Simulation summary

## K2W3O10 (I4/mmm)
r²SCAN results
net moment: 0.00 μB per atom

## tantalum phosphide (TaP) (P-6m2)
PBE results
energy of formation: -0.96 eV per atom

## U4Ru7Ge6 (Im-3m)
PBE results
net moment: 0.24 μB per atom

## FrRaBiThO6 (F-43m)
r²SCAN results
energy of formation: -2.42 eV per atom

## Gd2YbTlN (P4/mmm)
r²SCAN results
volume: 22.8 Å³ per atom

## CsCl-type strontium telluride (Pm-3m)
HSE06 results
calculated band gap: 1.06 eV
measured: SrTe (Fm-3m): smallest direct gap = 3.6 eV (optical spectroscopy)

## CuMnOF2 (C2)
r2SCAN+rVV10 results
net moment: 0.80 μB per atom

## lithium iron silicate (Li2FeSiO4) (Pmn21), bands: r2scan
constrained RPA (on r2SCAN's bands without spin) results
repulsion U in the frontier d bands by constrained RPA: 5.9 eV
Hund's coupling J in the frontier d bands by constrained RPA: 0.53 eV
ratio U/W of the frontier d bands by constrained RPA: 2.60

## LaY4N5 (R-3m)
r²SCAN results
density: 6.08 g/cm³
cohesive energy: 6.28 eV/atom

## ZrNb2Te6 (P-31m)
r2SCAN+D4 results
density: 6.72 g/cm³
energy above competing phases: 47 meV/atom
states at Fermi level: 0.54 per eV per atom

## half-Heusler HfIrSb (F-43m)
HSE06 results
calculated least direct gap: 1.64 eV

## lithium thioindate (LiInS2) (Pna21)
r²SCAN results
energy of formation: -1.14 eV per atom

## calcium carbonate (CaCO3) (P21)
r²SCAN results
energy of formation: -2.42 eV per atom
measured: CaCO3 (R-3c): formation enthalpy = -1207.6 kJ/mol (298 K)

## 2H-BaCoO3 (P63/mmc)
r²SCAN results
density: 6.22 g/cm³
energy above competing phases: -67 meV/atom
cohesive energy: 5.11 eV/atom
states at Fermi level: 0.50 per eV per atom
measured: density = 6.1 g/cm³ (BaNiO3 type)

## Nb2BrCl (P-6)
r2SCAN+rVV10 results
remark: the magnetic order is undecided
net moment: 0.00 μB per atom

## K3OsN3 (Cmcm)
r²SCAN results
calculated least direct gap: 2.59 eV

## Bi2Mn2Te5 (P-3m1)
r²SCAN results
energy of formation: -0.38 eV per atom

## Au3In (Pmmn)
r²SCAN results
bulk modulus: 125 GPa

## NaLu3Ni2Ge6 (P6/mmm)
r²SCAN results
net moment: 0.00 μB per atom

## NiAl2GeO6 (R3)
r2SCAN+U results
energy of formation: -2.51 eV per atom

## CsP2O4N (Pmn21)
r²SCAN results
bulk modulus: 29 GPa

## Na2FeIO6 (P21/c)
r2SCAN+U results
largest atomic moment: 4.01 μB
magnetisation: 0.00 T
lead of parallel spins over the best other order: -36 meV per magnetic atom

## magnesium antimonide (Mg3Sb2) (P-4m2)
r²SCAN results
volume: 29.3 Å³ per atom
measured: Mg3Sb2 (P-3m1): volume = 26.18 Å³/atom (diffraction)

## AlSeI (Pmn21)
r2SCAN+rVV10 results
volume: 31.3 Å³ per atom